{"compound": "AgPS2", "space_group": "C2/c", "method": "r2SCAN meta-GGA", "46 component of the elastic stiffness tensor in Voigt notation [GPa]": -9.9}
{"compound": "AgBiBr4", "space_group": "P2/m, #10", "method": "r2SCAN+rVV10", "NN Ag–Br separation [Å]": 2.83, "NN Bi–Br separation [Å]": 2.84}
{"compound": "K2SeBr6", "space_group": "Fm-3m", "method": "r2SCAN+rVV10", "pressure coefficient of the band gap dE_g/dP [meV/GPa]": -99.4, "calculated dE_g/d ln V [eV]": 1.87, "calculated hydrostatic deformation potential of the lowest direct gap (dE/d ln V) [eV]": 1.10, "bulk modulus [GPa]": 18.8, "measured": "bulk modulus = 16.7 GPa (Brillouin scattering / ultrasonics)"}
{"compound": "Ti5PdZn6", "space_group": "Immm, #71", "method": "r2SCAN meta-GGA", "resistivity–mean free path product along the worst axis [×10⁻¹⁶ Ω m²]": 38.2, "spin polarization P of the electric current [%]": -10}
{"compound": "Cd2(PO4)(OH)", "space_group": "P-1, #2", "method": "r2SCAN shifted to the HSE06 gap", "E_onset (direct absorption, α = 1/μm) [eV]": 4.82, "calculated absorption edge offset above Eg [eV]": 0.75, "E_onset (direct absorption, α = 10/μm) [eV]": 6.04, "absorption coefficient at 589 nm from direct transitions [per μm]": 0.00, "ideal PCE at 0.5 μm absorber thickness (direct transitions only) [%]": 0.0}
{"compound": "HfCr5P3", "space_group": "P2_1/m, #11", "method": "r2SCAN meta-GGA", "DOS(EF) [per eV per atom]": 0.60}
{"compound": "Li4UO5", "space_group": "I4/m, #87", "method": "r2SCAN shifted to the HSE06 gap", "n(0)": 1.96, "clamped-ion dielectric permittivity ε(∞)": 3.83, "index of refraction at 589 nm": 2.00, "Δn (long-wavelength limit)": 0.094, "birefringence Δn at 589 nm": 0.096, "constringence": 31}
{"compound": "Co2ZnGe", "space_group": "Fm-3m, #225", "method": "r2SCAN meta-GGA", "NN Co–Ge separation [Å]": 2.46, "NN Co–Zn separation [Å]": 2.46}